Computed values

HSE06 hybrid DFT predicts that a Ge-for-P substitution (Ge(P)) (site 4 of 4) in In7P4As3 (P1) (1 in 8) has a calculated widest gap in the density of states around E_F of 0.601 eV and a calculated energy of the lowest unoccupied state relative to the highest occupied state of 0.000 eV. TPSSh gives Cu2ZnGeTe4 (I-4) (remark: doubtful) a calculated widest gap in the density of states around E_F of 0.390 eV. In the lab, undoped ZnTiO3 (R-3) shows a band gap of 3.06 eV. GW (G0W0 from r2SCAN) predicts that a Cd-for-Zn substitution (Cd(Zn)) in hexagonal ZnTiO3 (25% Cd) has a calculated widest gap in the density of states around E_F of 5.053 eV and a calculated energy of the lowest unoccupied state relative to the highest occupied state of 5.053 eV. In the lab, Al0.2Ga0.8N (alloy, wurtzite, P63mc) shows a band gap of 3.88 eV (film, 295 K, optical transmission). HISS predicts that B substituting for Ga (site 2 of 2) in Ga4AlN5 (Imm2) (5% B) (remark: doubtful: the cell isn't fully relaxed) has a calculated widest gap in the density of states around E_F of 4.590 eV and a calculated energy of the lowest unoccupied state relative to the highest occupied state of 4.590 eV. GW (G0W0 from r2SCAN) gives GeCu2O4 (C2/c) a calculated widest gap in the density of states around E_F of 3.046 eV and a calculated energy of the lowest unoccupied state relative to the highest occupied state of 3.046 eV. In experiments on undoped InPO4 (orthorhombic, Cmcm), the band gap is 4.5 eV. DFT (PBEsol) gives a neutral O-site vacancy (V(O)) in InPO4 (I41/amd) (36-atom cell) a calculated widest gap in the density of states around E_F of 2.230 eV and a calculated energy of the lowest unoccupied state relative to the highest occupied state of 2.230 eV. HSE06 hybrid DFT predicts that a Cd-for-Zn substitution (Cd(Zn)) in ZnSiO3 ilmenite (1 in 8) has a calculated widest gap in the density of states around E_F of 5.630 eV and a calculated energy of the lowest unoccupied state relative to the highest occupied state of 5.630 eV. r2SCAN0 gives a neutral As vacancy (site 1 of 3) in TeAs2 (P-3m1) (63-atom cell) (remark: doubtful) a calculated widest gap in the density of states around E_F of 0.642 eV, a calculated energy of the lowest unoccupied state relative to the highest occupied state of 0.642 eV and a total magnetic moment per cell of 1 μ_B. MGGAC predicts that a Lu-for-Sr substitution (Lu(Sr)) in BaSr2S3 (Immm) (1 in 10) has a calculated widest gap in the density of states around E_F of 3.028 eV and a calculated energy of the lowest unoccupied state relative to the highest occupied state of 0.000 eV. Experimentally, SiO2 (amorphous, fused silica) has a band gap of 8.9 eV. HSE06 hybrid DFT predicts that SiO2 (P6322) has a calculated widest gap in the density of states around E_F of 7.341 eV and a calculated energy of the lowest unoccupied state relative to the highest occupied state of 7.341 eV. HSE06 hybrid DFT gives BaCo3NiO8 (R-3m) (remark: doubtful) a calculated widest gap in the density of states around E_F of 0.894 eV. HSE06 hybrid DFT predicts that a Cl-for-O substitution (Cl(O)) (next to 4 Gd) in Gd2Zr2O7 pyrochlore (1 in 28) has a calculated widest gap in the density of states around E_F of 4.949 eV and a calculated energy of the lowest unoccupied state relative to the highest occupied state of 0.000 eV. In the lab, undoped Sr2TiO3F2 (P4/nmm) shows a band gap of 3.36 eV (powder, 295 K, diffuse reflectance). M05-2X predicts that V substituting for Ti in Sr2TiO3F2 (P4/nmm) (12.5% V) has a calculated widest gap in the density of states around E_F of 7.479 eV, a calculated energy of the lowest unoccupied state relative to the highest occupied state of 7.479 eV, a total magnetic moment per cell of 1 μ_B and a largest local spin magnetic moment μ_spin of 0.970 μ_B. HSE06 hybrid DFT gives a neutral Br-site vacancy (V(Br)) in a sheet of ZnBr2 (36-atom cell) a calculated widest gap in the density of states around E_F of 4.374 eV and a calculated energy of the lowest unoccupied state relative to the highest occupied state of 0.000 eV. mTASK predicts that Cl substituting for O (next to 1 Hf and 2 Sn) in Hf2SnGeO8 (Pmmm) (1 in 24) has a calculated widest gap in the density of states around E_F of 3.062 eV and a calculated energy of the lowest unoccupied state relative to the highest occupied state of 0.000 eV. HSE06+D3(BJ) gives an I-for-Se substitution (I(Se)) (site 1 of 4) in Sb3GaSe6 (Cmc21) (1 in 24) a calculated widest gap in the density of states around E_F of 0.768 eV and a calculated energy of the lowest unoccupied state relative to the highest occupied state of 0.000 eV. HSE06 hybrid DFT gives a Na-for-Sr substitution (Na(Sr)) in Sr2VPO7 (Cm) (1 in 6) (remark: doubtful: the cell isn't fully relaxed) a calculated widest gap in the density of states around E_F of 3.741 eV, a calculated energy of the lowest unoccupied state relative to the highest occupied state of 1.294 eV, a total magnetic moment per cell of 1 μ_B and a largest local spin magnetic moment μ_spin of 0.500 μ_B. HSE06 hybrid DFT predicts that ordered Hf0.5Ti0.5SiO4 (Cm) has a calculated widest gap in the density of states around E_F of 4.310 eV and a calculated energy of the lowest unoccupied state relative to the highest occupied state of 4.310 eV. Experiment gives undoped GaTaO4 (P2/c) a band gap of 4.61 eV (powder, diffuse reflectance). HSE06 hybrid DFT predicts that Bi substituting for Ta in wolframite-type GaTaO4 (P2/c) (1 in 8) has a calculated widest gap in the density of states around E_F of 3.751 eV and a calculated energy of the lowest unoccupied state relative to the highest occupied state of 3.751 eV. r2SCAN0 gives RaMn2O3 (C2/m) a calculated widest gap in the density of states around E_F of 3.753 eV, a calculated energy of the lowest unoccupied state relative to the highest occupied state of 3.753 eV and a largest local spin magnetic moment μ_spin of 4.298 μ_B. DD-r2SCANH gives Ag3BrI2 (Cm) a calculated widest gap in the density of states around E_F of 3.200 eV and a calculated energy of the lowest unoccupied state relative to the highest occupied state of 3.200 eV. HSE06 hybrid DFT gives LiGaMn2O6 (R3) a calculated widest gap in the density of states around E_F of 2.382 eV, a calculated energy of the lowest unoccupied state relative to the highest occupied state of 2.382 eV and a largest local spin magnetic moment μ_spin of 2.791 μ_B. BEEF-vdW predicts that Si substituting for O (site 5 of 5) in Y2GeO5 (C2/c) (1 in 20) has a calculated widest gap in the density of states around E_F of 1.679 eV and a calculated energy of the lowest unoccupied state relative to the highest occupied state of 1.206 eV. DFT-LDA predicts that ordered Mg0.5Cd0.25Zn0.25S (P3m1) has a calculated widest gap in the density of states around E_F of 1.656 eV and a calculated energy of the lowest unoccupied state relative to the highest occupied state of 1.656 eV. vdW-DF-C09 gives the neutral Li interstitial (Li(i)) in CsMnCrF6 (P312) (27-atom cell) a calculated widest gap in the density of states around E_F of 1.563 eV and a calculated energy of the lowest unoccupied state relative to the highest occupied state of 0.000 eV. PBE0 predicts that Bi substituting for Te (site 6 of 6) in MgCdTe2 (Pmm2) (8.33% Bi) (remark: doubtful) has a calculated widest gap in the density of states around E_F of 1.094 eV. evGW@r2SCAN gives SrW2O6 (C2/m) a calculated widest gap in the density of states around E_F of 3.439 eV and a calculated energy of the lowest unoccupied state relative to the highest occupied state of 3.439 eV. optPBE-vdW predicts that K2GeCl6 (I4/m) (remark: doubtful: the result may have an error that comes from the set-up or the analysis) has a calculated widest gap in the density of states around E_F of 2.671 eV. BLYP predicts that a Zr-for-Ba substitution (Zr(Ba)) in BaNiO3 (P63mc) (1 in 6) has a calculated widest gap in the density of states around E_F of 0.429 eV and a calculated energy of the lowest unoccupied state relative to the highest occupied state of 0.000 eV. r2SCAN0 predicts that the neutral O interstitial (O(i)) in NaRaIrH6 (F-43m) (36-atom cell) has a calculated widest gap in the density of states around E_F of 1.635 eV, a calculated energy of the lowest unoccupied state relative to the highest occupied state of 1.101 eV, a total magnetic moment per cell of 2 μ_B and a largest local spin magnetic moment μ_spin of 1.397 μ_B. HISS gives Ba2UCu2S5 (C2/m) (remark: doubtful) a calculated widest gap in the density of states around E_F of 1.752 eV. DD-RSH-CAM gives In2Al5P2As5 (Cm) a calculated widest gap in the density of states around E_F of 1.777 eV and a calculated energy of the lowest unoccupied state relative to the highest occupied state of 1.777 eV.